{"formula": "tetragonal indium sesquiselenide", "sg": "I41md", "xc": "r2SCAN+rVV10", "remark": "without LO-TO splitting", "highest-frequency Γ mode without LO–TO splitting [cm^-1]": 247, "experimental value": "In2Se3 (3-layer polytype, R3m): highest zone-centre phonon = 250 cm⁻¹ (295 K, micro-Raman)"}
{"formula": "orthorhombic calcium metaborate", "sg": "Pbcn", "case": "p-type carriers", "xc": "r2SCAN+SOC", "Seebeck coefficient α for a doping density of 1e+18/cm³ at room temperature [μV/K]": 678, "Seebeck coefficient α for a doping density of 1e+19/cm³ at room temperature [μV/K]": 480, "Seebeck coefficient α for a doping density of 1e+20/cm³ at room temperature [μV/K]": 285, "Seebeck coefficient α for a doping density of 1e+21/cm³ at room temperature [μV/K]": 113}
{"formula": "orthorhombic Ba1 Cs1 S4 V1", "sg": "Pnma", "xc": "r2SCAN+rVV10", "specific heat cv at 298 K [kJ/(kg K)]": 0.352}
{"formula": "MgFeIrO6", "sg": "P-31c", "xc": "r2SCAN+U", "E_form [eV atom⁻¹]": -1.42}
{"formula": "orthorhombic O17 Sr5 Ta5", "sg": "Pnnm", "xc": "DFT (r2SCAN)", "remark": "has imaginary modes", "minimum phonon frequency (negative if imaginary) [cm^-1]": -25}
{"formula": "rhombohedral Ca3 Na2 O9 Ta2", "sg": "R32", "xc": "DFT (r2SCAN)", "powder SHG coefficient [pm/V]": 1.48, "d_max for E(2ω) ∥ E(ω) [pm/V]": 2.15, "nonlinear optical Miller delta δM [pm/V]": 0.115}
{"formula": "orthorhombic magnesium aluminium oxide", "sg": "Cmcm", "xc": "DFT (r2SCAN)", "specific heat cv at 298 K [kJ/(kg K)]": 0.821}
{"formula": "tetragonal Ba2 O6 W1 Y1", "sg": "P42/m", "xc": "r2SCAN+U", "average vibrational frequency of the barium atoms [cm^-1]": 93, "average vibrational frequency of the yttrium atoms [cm^-1]": 211, "average vibrational frequency of the tungsten atoms [cm^-1]": 187, "average vibrational frequency of the oxygen atoms [cm^-1]": 369}
{"formula": "monoclinic Ag(C4H4N2)(NO2)", "sg": "C2/c", "xc": "r2SCAN and r2SCAN+rVV10", "wavenumber of the highest-lying longitudinal polar phonon [cm^-1]": 3191}
{"formula": "monoclinic Bi1 Te2", "sg": "C2/m", "xc": "r2SCAN+SOC", "remark": "The undoped crystal's own electrons and holes change the coefficient by 10 μV/K or more up to 10¹⁹ per cm³ at 300 K, up to 10¹⁹ at 600 K and up to 10²⁰ at 900 K, and the second set's often at heavier doping and lower temperature too. Those values hang on the gap, and on giving electrons and holes the same relaxation time. r2SCAN usually makes a gap too narrow. HSE06 gives these bands a gap of 0.15 eV", "Seebeck coefficient along the most conductive principal axis at room temperature without doping [μV/K]": -70, "Seebeck coefficient along the most conductive principal axis at 600 K without doping [μV/K]": -50, "Seebeck coefficient along the most conductive principal axis at 900 K without doping [μV/K]": -21, "Seebeck coefficient S of the undoped material at room temperature along the axis of second-highest conductivity [μV/K]": 100, "Seebeck coefficient S of the undoped material at 600 K along the axis of second-highest conductivity [μV/K]": 82, "Seebeck coefficient S of the undoped material at 900 K along the axis of second-highest conductivity [μV/K]": 85}
{"formula": "monoclinic Al1 F1 O3 Te1", "sg": "P21/c", "case": "at 300 K", "xc": "DFT (r2SCAN)", "lattice contribution to the thermal conductivity parallel to a [W/(m·K)]": 8.6, "phonon thermal conductivity along b [W/(m·K)]": 9.2, "c-axis phonon thermal conductivity kph [W/(m·K)]": 9.2}
{"formula": "orthorhombic Nb1 Nd3 O7", "sg": "Pnma", "xc": "DFT (r2SCAN)", "square root of the a-axis mean-square displacement of O at 298 K [Å]": 0.081, "r.m.s. amplitude of vibration of oxygen parallel to the b axis at 298 K [Å]": 0.091, "root-mean-square displacement of oxygen along the c axis at 298 K [Å]": 0.114}